Calculated properties

At the r2SCAN meta-GGA level, Mg4AuHg3 in P4/mmm, No. 123 shows an atomic volume of 19.7 Å3/atom.

According to r2SCAN meta-GGA, RbNaZnP2O7 in P2_1/c, No. 14 has an atomic volume of 14.6 Å3/atom.

According to r2SCAN meta-GGA, Hf15TiO32 in Cm, No. 8 has an atomic volume of 9.8 Å3/atom.

According to r2SCAN meta-GGA, TlSr12Cu11Sc12Se36 in Imm2, No. 44 has an atomic volume of 23.1 Å3/atom.

Measurements on TaCo3 (Pm-3m) find a volume of 12.36 Å³/atom (diffraction). According to OFR2, L12 TaCo3 in Pm-3m has an atomic volume of 11.6 Å3/atom.

At the r2SCAN meta-GGA level, Ra3LaO4 in C2/m, No. 12 shows an atomic volume of 21.5 Å3/atom.

At the r2SCAN meta-GGA level, Ga2Te3 in Imm2, No. 44 shows an atomic volume of 32.3 Å3/atom.

At the r2SCAN meta-GGA level, HgZnSi2As4 in I-4 shows an atomic volume of 22.7 Å3/atom.

At the r²SCAN+rVV10 level, CuSnPSe in R3m shows an atomic volume of 22.7 Å3/atom.

According to r²SCANh, Ca32Ti7TaN32 in P1, No. 1 has an atomic volume of 15.7 Å3/atom.

At the r2SCAN meta-GGA level, Sr3Ga2O6 in R-3m, No. 166 shows an atomic volume of 16.2 Å3/atom.

At the r2SCAN meta-GGA level, Mg4Ag3Tl in P4/mmm shows an atomic volume of 19.5 Å3/atom.

At the r²SCAN+rVV10 level, Zr2CoCuGe2 in P3m1, No. 156 shows an atomic volume of 15.9 Å3/atom.

According to r2SCAN meta-GGA, CuAlGeSe4 in I-4, No. 82 has an atomic volume of 23.4 Å3/atom.

According to r²SCAN+rVV10, IrMoSb4C6O6F26 in P1, No. 1 has an atomic volume of 14.6 Å3/atom.

According to r2SCAN meta-GGA, Mg4Ir7Ge6 in Im-3m, No. 229 has an atomic volume of 15.6 Å3/atom.

At the DFT (PBEsol) level, Sc11Ge10 in I4/mmm, No. 139 shows an atomic volume of 18.7 Å3/atom.

According to r2SCAN meta-GGA, NbCuSi in Pnma, No. 62 has an atomic volume of 13.9 Å3/atom.

According to r2SCAN meta-GGA, Cu7Ge in Pmmn, No. 59 has an atomic volume of 11.9 Å3/atom.

According to r²SCAN+rVV10, HfTaGe in Pnma, No. 62 has an atomic volume of 17.9 Å3/atom.

According to HSE06 hybrid DFT, AcAs in Fm-3m has an atomic volume of 33.2 Å3/atom.

According to DFT (PBEsol), Sc2GeTe4 in C2/m has an atomic volume of 28.6 Å3/atom.

According to HSEsol, Mg3Zn12GeTe16 in I-4m2, No. 119 has an atomic volume of 29.4 Å3/atom.

At the DFT (PBEsol) level, Ni6Zn3In in P21/m shows an atomic volume of 11.9 Å3/atom.